Simulation summary

With PET-OMat-S (machine-learned potential), we obtain for Pt2Co3Si10 (R-3m, No. 166) an arithmetic mean of the Voigt and Reuss shear moduli of 46.34 GPa, a Young's modulus (Voigt–Reuss–Hill average) of 125.4 GPa, an elastic stiffness constant C11 of 215.4 GPa, an elastic stiffness constant C12 of 101.9 GPa, an elastic stiffness constant C13 of 103.7 GPa and an elastic stiffness constant C33 of 227.4 GPa.
With LDA, we obtain for P (Cmce, No. 64) a volume per atom of 16.9 A^3/atom. Measurements on it find a volume of 19.03 Å³/atom (293 K, diffraction).
With PBE, we obtain for Sr2HfTiO6 (Amm2, No. 38) (-2.4% (010) biaxial strain, out-of-plane dimension fixed) a hole eff. mass (directional harmonic avg.) of 1.195 m₀.
Calculations on RhPt2Te6 (C2/m, No. 12) with PET-OMAD-S (machine-learned potential) yield an arithmetic mean of the Voigt and Reuss shear moduli of 23.72 GPa and a Young's modulus (Voigt–Reuss–Hill average) of 63.26 GPa.
Calculations on FePt6C3 (Cm, No. 8) with PBE yield a highest spin moment of any atom of 2.280 μ_B.
With PBEsol, we obtain for cristobalite-type BPO4 (remark: without LO-TO splitting) a maximum zone-center phonon frequency (no LO-TO splitting) of 1098 1/cm.
With rVV10, we obtain for ordered Ge0.5Sn0.5Br2 (P4/nmm, No. 129) a conduction-band effective mass of 0.34 m₀.
Calculations on ordered Mg0.5Zn0.5Te (P3m1, No. 156) (ε_biax = +2.4% in the (0001) plane) with PBE+D3 yield a hole eff. mass (directional harmonic avg.) of 0.308 m₀, an energy relative to the unstrained structure of 8.180 meV per atom and a mean in-plane stress σ_∥ (positive = tensile) of 1.746 GPa.
With PBEsol, we obtain for OsRuB4 (Pmm2, No. 25) a mean density of states in a window of roughly ±0.2 eV centred on E_F of 0.213 states/eV per atom.
With PET-OMat-S (machine-learned potential), we obtain for ZrVSe4 (P4/mmm) a wavenumber of the lowest-lying optical phonon at the Brillouin zone centre (negative if imaginary) of -46.75 1/cm.
Calculations on ZnSiN2 (P-6m2, No. 187) with LDA yield a mean density of states in a window of roughly ±0.2 eV centred on E_F of 0.272 states/eV per atom, a ⟨v_F⟩ of 5.168 10⁵ m/s, an elastic stiffness constant C11 of 337.0 GPa, an elastic stiffness constant C12 of 384.8 GPa, an elastic stiffness constant C13 of 3.70 GPa and an elastic stiffness constant C33 of 158.4 GPa.
Calculations on a sheet of Mo2Te3S (+4.8% biaxial strain in its plane) with HSE06@PBE (remark: doubtful) yield an EA of 3.96 eV.
With r2SCAN, we obtain for Cu2InScO4 (P-3m1, No. 164) (remark: doubtful) a hole eff. mass (directional harmonic avg.) of 2.322 m₀.
With r²SCAN+D3(BJ), we obtain for AgGaSeTe (R3m, No. 160) (lattice fixed to that of InGaSeTe) a mean NN distance of 2.588 angstrom and an average Ag-site bond length (4 nearest neighbors) of 2.661 angstrom.
Calculations on cubic perovskite KMgF3 (Pm-3m) (+1% biaxial strain in the (110) plane, other dimensions held) with LDA yield a calculated VBM–CBM gap of 6.49 eV.
Calculations on KSrHfBiO6 (F-43m) (-1.5% biaxial strain in the (111) plane) with PBE yield a volume per atom of 14.3 A^3/atom.
With PBEsol, we obtain for HfNb2N3 (I4/mmm, No. 139) (under uniaxial strain of -1% in the [001] direction) a cell length a of 3.126 angstrom, a unit cell dimension c of 13.21 angstrom, a volumetric mass density of 10.46 g/cm^3, a mean NN distance of 2.160 angstrom, a shortest bond length from N to its first coordination sphere of 2.150 angstrom and a longest N bond length in the first coordination shell of 2.304 angstrom.
With PBE, we obtain for SnGa (P63mc, No. 186) a density of states at the Fermi energy of 0.406 states/eV per atom and a ⟨v_F⟩ of 8.894 10⁵ m/s.
With PBEsol, we obtain for ordered Zr0.5Ti0.5O2 (P2/c, No. 13) (ε_biax = -1.2% in the (001) plane) a longest Zr bond length in the first coordination shell of 2.120 angstrom and an ε_zz (z normal to the (001) plane) of 1.826 %.
Calculations on C14 Laves phase Be2Cr (ε_biax = -1.6% in the (10-10) plane) with RPBE (remark: doubtful) yield a mean density of states in a window of roughly ±0.4 eV centred on E_F of 0.372 states/eV per atom.
Calculations on InAlO3 (R-3, No. 148) with LDA (VWN) yield a calculated min. direct gap of 2.800 eV.
With PBE, we obtain for CuBiF4 (Cmmm, No. 65) a length of lattice vector b of 7.337 angstrom and a volumetric mass density of 5.965 g/cm^3.
With PBE, we obtain for WNb (Pm-3m, No. 221) (P = 4 GPa) an elastic stiffness constant C44 of 72.78 GPa, a ν (Hill average) of 0.346, a polycrystalline P-wave velocity of 5.161 km s⁻¹, a polycrystalline shear wave velocity of 2.504 km s⁻¹ and a Debye temperature from elastic constants of 327.8 K.
With r2SCAN, we obtain for hexagonal BN (under uniaxial strain of -2% in the [1-100] direction) (remark: doubtful: the cell may not be fully relaxed) a calculated VBM–CBM gap of 4.15 eV. Experiment gives unstrained BN (hexagonal, P63/mmc) a band gap of 6.4 eV (approximate).
With optB86b-vdW, we obtain for an atomically thin sheet of VWMoS6 (lattice fixed to that of NbWMoS6) a mean density of states in a window of roughly ±0.2 eV centred on E_F of 0.364 states/eV per atom.
With PBE+U, we obtain for Ni4Ta2O9 (P-3c1) a formation energy from the elements of -2.23 eV atom⁻¹.
Calculations on C11b Hf2Cu with PET-OMAD-S (machine-learned potential) yield a volume per atom of 18.2 A^3/atom. Experimentally, it has a volume of 18.64 Å³/atom (diffraction).
With PBEsol, we obtain for Ge2Sn4S3Se3 (P2/m, No. 10) an average Ge-site bond length (6 nearest neighbors) of 2.772 angstrom.
With PET-OMat-S (machine-learned potential), we obtain for Ba4OBr6 (P63mc, No. 186) (under uniaxial strain of -0.75% in the [0001] direction) a volume per atom of 35.0 A^3/atom.
Calculations on Co2Al5 (P63/mmc, No. 194) (+2.4% (0001) biaxial strain, out-of-plane dimension fixed) with PBE yield a mean density of states in a window of roughly ±0.4 eV centred on E_F of 0.304 states/eV per atom.
With PBEsol, we obtain for ordered Sn0.2Ge0.8Te (Cm, No. 8) a cell length a of 7.439 angstrom, a length of lattice vector b of 4.210 angstrom, a unit cell dimension c of 17.44 angstrom, a volumetric mass density of 6.421 g/cm^3, a mean NN distance of 2.857 angstrom and a conventional unit-cell parameter β of 97.37 degrees.
With r2SCAN, we obtain for SrCaRu2O6 (Imm2) a mean density of states in a window of roughly ±0.2 eV centred on E_F of 0.276 states/eV per atom, a spin polarization around the Fermi energy of -99.64 % and a highest spin moment of any atom of 1.455 μ_B.